Computed values

compound & space group & case & functional & remark & result & experimental value \\
\hline
C$_{10}$H$_{6}$Cl$_{2}$N$_{2}$S$_{2}$ & P$\bar{1}$, #2 & at 1 gigapascals & r2SCAN+D3(BJ) & - & a-axis length 5.998 Å; b lattice parameter 7.099 Å; c lattice constant 12.30 Å; density ρ 1.887 g cm⁻³; average nearest-neighbor distance 1.301 Å; minimum first-shell distance around N 1.295 Å & - \\
V2Co4PtGeSi4 & I4mm & at 2.5 GPa & r²SCAN & - & a-axis length 3.789 Å; c lattice constant 19.37 Å; density ρ 8.568 g cm⁻³; average nearest-neighbor distance 2.405 Å; minimum first-shell distance around Pt 2.664 Å; maximum distance from Pt to its first-shell neighbors 2.726 Å & - \\
C8O4Te2 & Pnnm & +1% biaxial strain in the (001) plane & HSE06+D3 & - & a-axis length 4.459 Å; c lattice constant 12.08 Å; density ρ 2.860 g cm⁻³; average nearest-neighbor distance 1.379 Å; minimum first-shell distance around C 1.205 Å; maximum distance from C to its first-shell neighbors 1.490 Å & - \\
HfVSn2S8 & P3m1 & -0.5% biaxial strain in the (0001) plane & rev-vdW-DF2 & - & a-axis length 3.561 Å; c lattice constant 23.19 Å; density ρ 4.716 g cm⁻³; average nearest-neighbor distance 2.521 Å; minimum first-shell distance around Hf 2.532 Å; maximum distance from Hf to its first-shell neighbors 2.532 Å & - \\
Hf2ScN & P63/mmc & - & r²SCAN & - & a-axis length 3.222 Å; c lattice constant 15.66 Å; density ρ 9.814 g cm⁻³; average nearest-neighbor distance 2.496 Å; minimum first-shell distance around Hf 2.254 Å; maximum distance from Hf to its first-shell neighbors 2.254 Å & - \\
Ni$_{5}$PdTe$_{6}$Se$_{2}$ & R3m, #160 & at 1 gigapascals & r²SCAN & - & a-axis length 7.398 Å; c lattice constant 18.54 Å; density ρ 7.500 g cm⁻³; average nearest-neighbor distance 2.456 Å; minimum first-shell distance around Pd 2.436 Å; maximum distance from Pd to its first-shell neighbors 2.567 Å & - \\
TaIrCo4 & F-43m & - & GGA-PBEsol & - & a-axis length 6.598 Å; density ρ 14.08 g cm⁻³; average nearest-neighbor distance 2.459 Å & - \\
Ruddlesden–Popper Ti$_{3}$Sr$_{4}$O$_{10}$ & - & - & r²SCAN & - & a-axis length 3.911 Å; c lattice constant 28.20 Å; density ρ 5.037 g cm⁻³; average nearest-neighbor distance 2.111 Å; minimum first-shell distance around Sr 2.491 Å; maximum distance from Sr to its first-shell neighbors 2.786 Å & a = 3.9, c = 28.1 Å (Ruddlesden-Popper) \\
Pd3TaTeSe7 & Pm & +1.2% uniaxial strain along [001] & r2SCAN+D3(BJ) & - & a-axis length 5.553 Å; b lattice parameter 3.633 Å; c lattice constant 13.04 Å; density ρ 7.469 g cm⁻³; average nearest-neighbor distance 2.521 Å; minimum first-shell distance around Pd 2.486 Å & - \\
VTiZrN$_{3}$ & P3m1, #156 & ε$_{biax}$ = -3% in the (11$\bar{2}$0) plane & r²SCAN & - & a-axis length 3.020 Å; c lattice constant 7.196 Å; density ρ 6.601 g cm⁻³; average nearest-neighbor distance 2.070 Å; minimum first-shell distance around Zr 2.173 Å; maximum distance from Zr to its first-shell neighbors 2.243 Å & - \\
Co$_{5}$W & Cmmm, #65 & ε$_{biax}$ = +1.2% in the (001) plane & GGA-PBEsol & - & a-axis length 3.570 Å; b lattice parameter 10.63 Å; c lattice constant 3.483 Å; density ρ 12.02 g cm⁻³; average nearest-neighbor distance 2.450 Å; minimum first-shell distance around Co 2.428 Å & - \\
In2Ga2N3As & P3m1 & -0.8% uniaxial strain along [0001] & r²SCAN & - & a-axis length 3.576 Å; c lattice constant 11.61 Å; density ρ 6.280 g cm⁻³; average nearest-neighbor distance 2.066 Å; minimum first-shell distance around N 1.931 Å; maximum distance from N to its first-shell neighbors 2.177 Å & - \\
MnB & Cmcm & - & GGA-PBEsol & - & a-axis length 2.913 Å; b lattice parameter 7.531 Å; c lattice constant 2.936 Å; density ρ 6.781 g cm⁻³; average nearest-neighbor distance 1.970 Å; minimum first-shell distance around B 1.801 Å & a = 3.01, b = 7.639, c = 2.942 Å (single crystal, single-crystal X-ray diffraction, on the paper's own axes); MnB (Pnma): density 6.2 g/cm³ (288 K) \\
Co3Si & Pm-3m & no spin & GGA-PBEsol & - & a-axis length 3.434 Å; density ρ 8.405 g cm⁻³; average nearest-neighbor distance 2.428 Å & - \\
NiLa$_{4}$O$_{8}$ & Cmmm, #65 & - & r²SCAN & - & a-axis length 5.304 Å; b lattice parameter 12.70 Å; c lattice constant 5.307 Å; density ρ 6.894 g cm⁻³; average nearest-neighbor distance 2.093 Å; minimum first-shell distance around Ni 1.828 Å & - \\
ordered Al$_{0.5}$Ga$_{0.5}$N & P$\bar{3}$m1, #164 & - & r²SCAN & - & a-axis length 2.920 Å; c lattice constant 14.33 Å; density ρ 5.871 g cm⁻³; average nearest-neighbor distance 2.059 Å & - \\
IrGe & Pnma & at 12 GPa & r²SCAN & - & a-axis length 5.566 Å; b lattice parameter 3.390 Å; c lattice constant 6.257 Å; density ρ 14.90 g cm⁻³; average nearest-neighbor distance 2.458 Å; minimum first-shell distance around Ge 2.458 Å & IrGe (orthorhombic MnP-type, Pnma): a = 5.605, b = 3.484, c = 6.296 Å (Pnma setting, single crystal X-ray diffraction, on the paper's own axes) \\
beta-CuCNS & R3m & -1.6% uniaxial strain along [11-20] & HSE & - & a-axis length 3.899 Å; c lattice constant 16.44 Å; density ρ 2.836 g cm⁻³; average nearest-neighbor distance 1.476 Å; minimum first-shell distance around S 1.656 Å; maximum distance from S to its first-shell neighbors 1.656 Å & unstrained CuCNS (3-layer polytype, R3m): a = 3.857, c = 16.449 Å (powder X-ray diffraction); unstrained CuCNS (phase not stated): density 2.85 g/cm³ (described as amorphous powder) \\
In$_{2}$Ta$_{3}$Se$_{6}$ & R32, #155 & - & GGA-PBEsol & - & a-axis length 5.955 Å; c lattice constant 24.61 Å; density ρ 8.214 g cm⁻³; average nearest-neighbor distance 2.686 Å & - \\
chalcopyrite ZnSiAs2 & I-42d & -2.4% biaxial strain in the (110) plane & HSE & - & a-axis length 5.600 Å; c lattice constant 10.66 Å; density ρ 4.838 g cm⁻³; average nearest-neighbor distance 2.352 Å; minimum first-shell distance around Zn 2.422 Å; maximum distance from Zn to its first-shell neighbors 2.454 Å & unstrained ZnSiAs2 (I-42d): a = 5.61, c = 10.88 Å; unstrained ZnSiAs2 (chalcopyrite, I-42d): density 4.7 g/cm³ \\
Hf3ZrPd4Ge4 & Cm & +0.5% uniaxial strain along [100] & r²SCAN & - & a-axis length 15.29 Å; b lattice parameter 4.268 Å; c lattice constant 7.405 Å; density ρ 10.58 g cm⁻³; average nearest-neighbor distance 2.612 Å; minimum first-shell distance around Hf 2.717 Å & - \\
tetragonal PbO & - & -2% uniaxial strain parallel to [110] & r2SCAN+rVV10 & - & a-axis length 3.938 Å; c lattice constant 5.096 Å; density ρ 9.380 g cm⁻³; average nearest-neighbor distance 2.306 Å; minimum first-shell distance around Pb 2.306 Å; maximum distance from Pb to its first-shell neighbors 2.306 Å & unstrained PbO (P4/nmm): a = 3.978, c = 5.026 Å (300 K, diffraction); unstrained PbO (litharge, P4/nmm): density 9.14 g/cm³ (printed as specific gravity) \\
Rh$_{2}$MgCa$_{2}$ & Immm, #71 & - & GGA-PBEsol & - & a-axis length 4.204 Å; b lattice parameter 5.760 Å; c lattice constant 8.592 Å; density ρ 4.952 g cm⁻³; average nearest-neighbor distance 2.771 Å & - \\
C$_{10}$H$_{2}$CuF$_{12}$O$_{4}$ & P$\bar{1}$, #2 & - & r2SCAN+D3(BJ) & doubtful: two programs disagree under rVV10 & a-axis length 5.294 Å; b lattice parameter 5.762 Å & a = 5.428, b = 5.849 Å (100 K, crystal structure analysis, on the paper's own axes) \\